Simulation summary

Pt2WSnS4Se4 (C2/m); rVV10; formation energy per atom -0.43 eV atom⁻¹
intermetallic ZrNbAl4 (F-43m), (001)-plane biaxial strain: +1%, cell clamped out of plane; DFT (LDA); near-Fermi-level density of states (DOS, window half-width ≈ 0.2 eV) 0.399 states/eV per atom
intermetallic SrCu3Zn2 (P6/mmm), with the lattice vectors of SrRh3Zn2; DFT (r2SCAN); ab-plane electron-phonon resistivity at 300 K 14.03 μΩ-cm; ρ_c (phonon-limited, 300 K) 5.593 μΩ-cm; electron-phonon interaction constant lambda 0.352; conduction-electron mean free path at 300 K 12.42 nm
cesium potassium sulfide (CsKS) (P4/nmm); PET-OMAD-S+D3(BJ) (machine-learned potential); lowest optical-branch frequency at the BZ center (negative for an imaginary mode) 49.01 cm^-1
Ga3AlP2Sb2 (P3m1); PET-OMat-S (machine-learned potential); V/N 25.4 Å³ per atom
GeBi2SeTe3 (R3m); DFT (LDA); K_0 44 GPa
Zr6BSi2 (P-62m); DFT (r2SCAN); ab-plane electron-phonon resistivity at 300 K 120.4 μΩ-cm; ρ_c (phonon-limited, 300 K) 33.96 μΩ-cm; electron-phonon interaction constant lambda 0.523; conduction-electron mean free path at 300 K 3.262 nm
Cd2Na2RbKTe4 (C222); DFT (r2SCAN); total (electronic + ionic) dielectric constant 14.5
iron gallium germanide (Fe2GaGe) (Fm-3m); DFT-PBEsol; V/N 11.5 Å³ per atom
Al2Be2Si2P5N (P1), -3.6% uniaxial deformation along [100], cell otherwise fixed; SevenNet-l3i5 (machine-learned potential); strain energy 7.387 meV/atom; tension-positive uniaxial stress -4.181 GPa
SiSSe (C2/m), biaxial ε_∥ = -1.5%, (001) plane; SevenNet-0+D3(BJ) (machine-learned potential) (remark: without LO-TO splitting); highest phonon wavenumber at q = 0 (without LO–TO splitting) 564 cm^-1
Heusler MnCo2Sb; hybrid DFT (HSE06); lowest optical-branch frequency at the BZ center (negative for an imaginary mode) 194.3 cm^-1
CsCl-type LiPd (Pm-3m); DFT (r2SCAN); V/N 13.0 Å³ per atom [measured: volume = 13.31 Å³/atom (diffraction)]
beryllium mercury sulfide (BeHgS2) (Cm), (001)-plane biaxial strain: +1.5%, cell clamped out of plane; DFT-PBEsol; strain energy 4.092 meV/atom; half-trace of the in-plane stress tensor (compression negative) 2.249 GPa
intermetallic MoPd3 (I4/mmm); EAM (force field); K_0 148 GPa
intermetallic Y4Au3Li (P4/mmm), biaxial ε_∥ = +1.2%, (001) plane; hybrid DFT (HSE06); lowest optical-branch frequency at the BZ center (negative for an imaginary mode) 37.59 cm^-1